Simulation summary

RbGa3 in I-4m2, +1.2% biaxial strain in the (100) plane by DFT-PBE => (100) out-of-plane strain -0.982 %
SnHfS₃Se in P3m1 by r²SCAN0 => calculated electronic band gap 2.14 eV
ordered Ge₀.₉Si₀.₁ in I4̄m2, applied [100]–[001] shear of +0.75% by r²SCAN+rVV10 => calculated electronic band gap 0.47 eV
rock-salt TiN in Fm-3m by PBE+D3(BJ)-ATM => density of states at the Fermi level 0.414 states/eV per atom, mean magnitude of the group velocity on the Fermi surface 7.239 10⁵ m/s
CdCsCl₃ in R3̄m by PW91 (remark: doubtful: it includes the strain energy of another functional's geometry) => formation energy from the elements -1.55 eV atom⁻¹ [measured: CdCsCl3 (6-layer polytype, P63/mmc): formation enthalpy -873 kJ/mol, or -1.81 eV/atom (powder, 298.1 K, solution calorimetry)]
ordered Mg₀.₅Zn₀.₅O in R3m, (0001)-plane biaxial strain: +2.4% by DFT-PBEsol => unit-cell parameter a 3.309 Å, c-axis lattice parameter 30.97 Å, crystal density 4.129 g/cm³, mean NN distance 1.985 Å, minimum distance from Zn to its nearest neighbors 1.982 Å, longest center-to-vertex distance in the Zn coordination polyhedron 2.005 Å
β-Ge₃N₄ by PET-OMAD-S (machine-learned potential) => cell volume per atom 12.4 Å3/atom
TiCu in P63/mmc by DFT-PBE => magnetization M 0.43 μB/atom